Simulation summary

| Crystal | Symmetry | Case | Functional | Remark | Result | expt. |
|---|---|---|---|---|---|---|
| rhombohedral Mn<sub>2</sub>Co<sub>4</sub>GeSb | R-3m, #166 | (0001) plane strained biaxially by -2% | PET-OMat-S (machine-learned potential) | - | E<sub>strained</sub> − E<sub>unstrained</sub> 11.69 meV atom⁻¹; mean in-plane stress σ<sub>∥</sub> (positive = tensile) -7.545 GPa | - |
| rhombohedral InSbSe<sub>3</sub> | R3m, #160 | under 8 GPa | PBEsol | - | volume per atom 22 Å³/atom | - |
| orthorhombic ZrMo<sub>3</sub>Fe<sub>3</sub>Si<sub>6</sub> (zirconium molybdenum iron silicide) | Cmm2, #35 | - | PBEsol | not the ground state | near-Fermi-level density of states (DOS, window half-width ≈ 0.4 eV) 0.644 states/eV per atom; electron spin polarization in an energy window around E<sub>F</sub> -16.51 %; largest on-site spin moment 2.092 μ_B | - |
| tetragonal Sn | I4/mmm, #139 | - | PET-OMAD-S (machine-learned potential) | - | K<sub>0</sub> 37 GPa | Sn (I41/amd): bulk modulus = 54.2 GPa |
| Sb4Se3Te3 | - | sheet, +1.5% uniaxial strain along a shortest lattice vector | PBE | - | calculated VBM–CBM gap 0.5 eV | - |
| cubic CuBr (copper bromide) | F-43m, #216 | in the unit cell of CuCl | PBE | - | polycrystalline shear modulus in the Voigt-Reuss-Hill approximation 3.68 GPa; modulus of elasticity (Hill average) 10.91 GPa; second-order elastic constant C<sub>11</sub> 95.06 GPa; second-order elastic constant C<sub>12</sub> 92.05 GPa; second-order elastic constant C<sub>44</sub> 6.60 GPa | unstrained CuBr (F-43m): C11 = 43.5 GPa, C12 = 34.9 GPa, C44 = 14.7 GPa |
| BaPbSn2S4 | C2/m | - | PBEsol | - | volume per atom 27 Å³/atom | - |
| cubic SnSiO<sub>4</sub> | F-43m, #216 | - | PBEsol | doubtful | direction-averaged hole mass m<sub>h</sub> (harmonic mean) 2.162 m₀ | - |
| laitakarite (Bi<sub>4</sub>Se<sub>3</sub>) | - | - | PBE+D3(BJ) | - | volume per atom 30 Å³/atom | volume = 30.08 Å³/atom (diffraction) |
| rhombohedral SrLi<sub>3</sub>AuSb<sub>2</sub> (strontium lithium gold antimonide) | R3m, #160 | - | PBEsol | - | volume per atom 22 Å³/atom | - |
| CdTeMoO6 | P-421m | +2.4% biaxial strain in the (001) plane | rev-vdW-DF2 | - | volume per atom 15 Å³/atom | unstrained CdTeMoO6 (P-421m): volume = 14.07 Å³/atom (293 K, diffraction) |
| BaSrTi2O6 | P4/mmm | -0.5% biaxial strain in the (110) plane | GLLB-SC | - | electron effective mass m* 0.76 m₀ | - |
| orthorhombic TiRuIr<sub>2</sub>O<sub>8</sub> (titanium ruthenium iridium oxide) | Cmm2, #35 | [010] axis strained uniaxially by -1.6% | PBE | - | volume per atom 11 Å³/atom | - |
| trigonal intermetallic CaMg<sub>2</sub>Bi<sub>2</sub> | P-3m1, #164 | [1-100] axis strained uniaxially by -0.5% | PBEsol | without LO-TO splitting | highest Γ-point phonon frequency 234 cm-1 | - |
| BiSb<sub>3</sub>S<sub>6</sub> | - | 2D sheet | PBE | doubtful | E<sub>vac</sub> − E<sub>CBM</sub> 5.1 eV | - |
| quartz-type BeF<sub>2</sub> | P3<sub>1</sub>21, #152 | - | LDA | - | electron effective mass m* 0.61 m₀ | - |
| karrooite (MgTi<sub>2</sub>O<sub>5</sub>) | Cmcm, #63 | biaxially strained by +2% in the (100) plane, cell otherwise fixed | r2SCAN | - | calculated VBM–CBM gap 3.2 eV | unstrained MgTi2O5 (Cmcm): band gap = 3.6 eV (298 K) |
| orthorhombic SrCu<sub>2</sub>O<sub>3</sub> (strontium copper oxide) | Cmmm, #65 | under 3 GPa | optB88-vdW | - | near-Fermi-level density of states (DOS, window half-width ≈ 0.2 eV) 0.313 states/eV per atom | - |
| orthorhombic TaNbC<sub>2</sub> (tantalum niobium carbide) | Pmm2, #25 | - | SCAN | - | volume per atom 11 Å³/atom | - |
| RuRhCo2Al4 | Pmm2 | +1.5% uniaxial strain along [001], other dimensions held | WC | - | near-Fermi-level density of states (DOS, window half-width ≈ 0.4 eV) 0.410 states/eV per atom | - |
| tetragonal GaAlP<sub>2</sub> (gallium aluminum phosphide) | P-4m2, #115 | - | PBE+D3(BJ) | - | volume per atom 20 Å³/atom | - |
| orthorhombic SnGeSi<sub>2</sub>O<sub>8</sub> | Cmm2, #35 | - | rigid-ion Morse (force field) | - | volume per atom 9 Å³/atom | - |
| orthorhombic In<sub>4</sub>As<sub>3</sub>Sb | Amm2, #38 | - | PET-OMat-S (machine-learned potential) | - | K<sub>0</sub> 45 GPa | - |
| trigonal AgGaOS | P3m1, #156 | - | PBE | doubtful | Fermi velocity averaged over the Fermi surface 2.526 10⁵ m/s | - |
| monoclinic Pt<sub>4</sub>GeSi<sub>3</sub> | Pm, #6 | [100] axis strained uniaxially by -2% | PBEsol | - | near-Fermi-level density of states (DOS, window half-width ≈ 0.2 eV) 0.239 states/eV per atom; E<sub>strained</sub> − E<sub>unstrained</sub> 3.798 meV atom⁻¹; σ (uniaxial, tension positive) -3.878 GPa | - |
| BiSbS<sub>3</sub> | - | 2D sheet, in the unit cell of BiSbSe<sub>3</sub> | PET-MAD-S 1.6+D3(BJ) (machine-learned potential) | without LO-TO splitting | highest Γ-point phonon frequency 256 cm-1 | - |
| antiperovskite Sc<sub>3</sub>InN | - | - | PBE | - | Poisson's ratio from the Hill-averaged bulk and shear moduli 0.193; longitudinal wave velocity of the polycrystalline aggregate 6.559 km s⁻¹; transverse sound velocity v<sub>t</sub> of the polycrystalline aggregate 4.045 km s⁻¹; elastic Debye temperature θ<sub>D</sub> 507.9 K | - |
| tetragonal CdZnO<sub>2</sub> (cadmium zinc oxide) | P-4m2, #115 | - | PBEsol | - | ρ 6.329 g/cc; nearest-neighbor distance averaged over all atoms 2.030 Å; unit-cell parameter a 3.355 Å; unit-cell edge length c 4.891 Å; average distance from the O site to its 4 nearest neighbors 2.080 Å | - |
| tetragonal ScTaO<sub>4</sub> (scandium tantalum oxide) | P-4m2, #115 | - | r2SCAN | - | volume per atom 11 Å³/atom | - |
| rhombohedral CdCl<sub>2</sub> (cadmium chloride) | R-3m, #166 | (0001) plane strained biaxially by +3% | PBE+D3(BJ) | - | volume per atom 26 Å³/atom | unstrained CdCl2 (R-3m): volume = 24.94 Å³/atom (diffraction) |
| AlB2N3 | Cmcm | - | rVV10 | - | calculated lowest direct bandgap 2.599 eV | - |
| monoclinic SnGe<sub>7</sub>Si<sub>4</sub> | Cm, #8 | - | PET-OMat-S (machine-learned potential) | - | lowest ω<sub>opt</sub>(Γ) (< 0 if imaginary) 55.95 cm-1 | - |